We ran r2SCANh on monoclinic Nb2Mg2O7 (space group C2/m, #12) and found that its volume is 13 Å³ per atom.

When hexagonal HfMgGdRb3O6 (space group P-6c2, #188) is calculated with an estimate of Ce³⁺'s light (PBEsol ΔSCF and a learned potential's force constants), the estimated Stokes shift of Ce³⁺ is 0.22 eV and the estimated width of each of Ce³⁺'s two emission bands at 300 K is 202 meV.

When tetragonal CuPt2Fe (space group P4/mmm, #123) is calculated with DFT (r2SCAN), the volume is 14 Å³ per atom.

When monoclinic LiSr8Cu3As7O32S (space group Pm, #6) is calculated with r2SCAN+U, the volume is 15 Å³ per atom.

When monoclinic Ga3ScN4 (space group Cm, #8) is calculated with DFT (r2SCAN), the volume is 12 Å³ per atom.

We ran DFT (r2SCAN) on monoclinic W3Ti2N5 (space group C2, #5) and found that its bulk modulus is 368 GPa.

We ran r2SCAN, averaged at 300 K, over all directions on orthorhombic AlBe2Zn2LiS6 (space group Pna2_1, #33) and found that its mean hole mass is 1.47 mₑ.

When rhombohedral NaCdIn3P6S18 (space group R3, #146) is calculated with the study of doping limits (r2SCAN+rVV10, against HSE06's band edges), the n-type doping limit below the conduction-band bottom is 0.93 eV.

When monoclinic Zr2MgO5 (space group C2/c, #15) is calculated with DFT (r2SCAN), the bulk modulus is 157 GPa.

When orthorhombic SnCa3Te4 (space group Cmmm, #65) is calculated with hybrid DFT (HSE06), the theoretical least direct gap is 2.33 eV, the density is 4.75 g/cm³ and the energy above competing phases is 26 meV/atom.

We ran DFT (r2SCAN) on rhombohedral Hf2CaLi2N4 (space group R-3m, #166) and found that its bulk modulus is 161 GPa.

When hexagonal MoZnN2 (space group P6_3mc, #186) is calculated with r2SCANh, the volume is 10 Å³ per atom.

When Nb5WPb2 (space group P4mm) is calculated with DFT (r2SCAN), the volume is 21 Å³ per atom.

We ran HSE06 with spin-orbit coupling on orthorhombic Al2InSb3 (space group C222, #21) and found that its excess of the least direct gap over the band gap by HSE06 with spin-orbit coupling is 0.00 eV and its narrowing of HSE06's band gap by spin-orbit coupling is 0.22 eV.

When YInTe2 (space group R-3m) (carriers: both) is calculated with HSE06 with spin-orbit coupling where it matters, at 300 K, the density-of-states mass of the electrons in HSE06 is 2.22 mₑ and the density-of-states mass of the holes in HSE06 is 0.16 mₑ.

When Ni3PdAu2 (space group C2/m) is calculated with DFT (r2SCAN), the shear modulus is 43 GPa and the Young's modulus is 119 GPa.